- TaVN (P3m1), (11-20) surface, 7.5 Å film: r2SCAN work function 3.65 eV
- SbGaSe₂Te (#6), nanosheet, 2 layers: r²SCAN+D3(BJ) cleavage energy 0.32 J/m²
- Sr2MgS2I2 (I4/mmm): PBEsol volume 28.5 Å³ per atom
- GdRhSi(110) (#62), 3.7 Å film: optPBE-vdW (remark: doubtful: it includes the strain energy of another functional's geometry) surface energy 1.57 J/m²
- Ni₂Mo₃O₈ (#186): HSE06 calculated widest gap near the Fermi level 2.798 eV, calculated gap between filled and empty levels 2.798 eV, largest spin moment on one atom 1.750 μB [experimental value: band gap 1.7 eV (polar hexagonal A2Mo3O8 (kamiokite type), single crystal, optical transmittance), ordered moment 1.47 μB (hexagonal, polar honeycomb M2Mo3O8 type, single crystal, for Ni, 2 K, single-crystal neutron diffraction)]
- CaBiO₃ (#146), Na atom occupying a Ca lattice site (site 2 of 2), 12.5% Na: r2SCAN net spin moment of the cell 1 μB, largest spin moment on one atom 0.067 μB
- SrRuGe₃ (#107): MACE-MPA-0 (machine-learned potential) (remark: without LO-TO splitting) highest zone-center phonon frequency 230 cm⁻¹
- Sc₃BiTe₂ (#71): HSE12s density of states within about 0.2 eV of the Fermi level 0.513 states/eV per atom
- InGaSe₃ (#11), nanosheet, 2 layers: rVV10 mean electron effective mass 0.27 electron masses
- Y₂IrNi₃As₄ (#115), Pb atom occupying an As lattice site (site 1 of 3), 1 in 16: LAK (remark: doubtful: it includes the strain energy of another functional's geometry) substitution energy 2.12 eV
- ScPtGaAl(010) (#36), 9.7 Å film: r²SCAN+SOC work function 3.48 eV
- Ir₅RhAl₆ (#65): BLYP (remark: doubtful: it includes the strain energy of another functional's geometry) formation energy -0.95 eV per atom